DFT results

Formula	Space group	Case	Functional	Remark	Result	measured
Ta3Sb2	R-3m, no. 166	-	MACE-MPA-0 (machine-learned potential)	-	formation enthalpy 0.01 eV/atom	-
Cd4ZnS4Se	R3m, no. 160	-	Stillinger-Weber (force field)	without LO-TO splitting	highest-frequency Γ mode without LO–TO splitting 423 1/cm	-
Cu2SO3	P21/c, no. 14	-	r2SCAN	-	formation enthalpy -0.83 eV/atom	-
LaTaN2O	Fmmm, no. 69	-3% uniaxial strain parallel to [100]	mBJ	-	calculated E_gap 1.46 eV	unstrained LaTaN2O (alloy, C2/m): band gap = 1.9 eV (optical measurement)
ZrP	P63/mmc, no. 194	-	PET-OMat-S (machine-learned potential)	-	V/N 19.1 Å³ per atom	ZrP (Fm-3m): volume = 18.30 Å³/atom (diffraction)
YbFeIn5	P4/mmm, no. 123	-	PBEsol	not the ground state; 4f moments left out	spin polarization near the Fermi level -54.81 %; highest spin moment of any atom 1.651 μB	-
V5Nb3	P4/mmm, no. 123	-	OFR2	-	V/N 14.9 Å³ per atom	-
monoclinic Pt3Si	-	-	CHGNet 0.3.0 (machine-learned potential)	-	V/N 15.3 Å³ per atom	-
BaCa2Zn2CdIn	R3m, no. 160	-	LAK	-	DOS within ~0.2 eV of E_F 0.571 states/eV per atom	-
Sn4C2TeSe	P-6m2, no. 187	-	r2SCAN	-	V/N 20.3 Å³ per atom	-
Cu2MnI4	Fmm2	-	PBEsol	-	highest spin moment of any atom 4.099 μB	-
Sn2CdHgSe4	P2/m, no. 10	at the lattice parameters of Sn2CdHgS4	r2SCAN	-	DOS within ~0.2 eV of E_F 0.173 states/eV per atom	-
RbCrSe2	C2/c, no. 15	-	r2SCAN	-	lattice parameter a 7.496 Å; unit-cell parameter b 12.06 Å; cell length c 6.100 Å; density 3.894 g/cm^3; ⟨d_NN⟩ 2.686 Å; lattice parameter β (conventional cell) 113.9 deg	-
Ru2Co3Ga	Cmmm, no. 65	-	PET-OMat-S (machine-learned potential)	-	G_H 64.91 GPa; VRH-averaged elastic modulus E 176.4 GPa; polycrystalline Poisson's ratio ν (Hill average) 0.359; longitudinal acoustic velocity (polycrystalline average) 5.389 km s⁻¹; transverse elastic wave velocity in the polycrystal 2.530 km s⁻¹; Debye temperature from elastic constants 367.8 K	-
Nb4W5	I4/mmm, no. 139	+1.2% uniaxial strain parallel to [110]	HSE03	-	DOS within ~0.2 eV of E_F 0.539 states/eV per atom	-
Be2GeSiAs4	Ama2, no. 40	-	HSE06	-	calculated E_gap 0.91 eV	-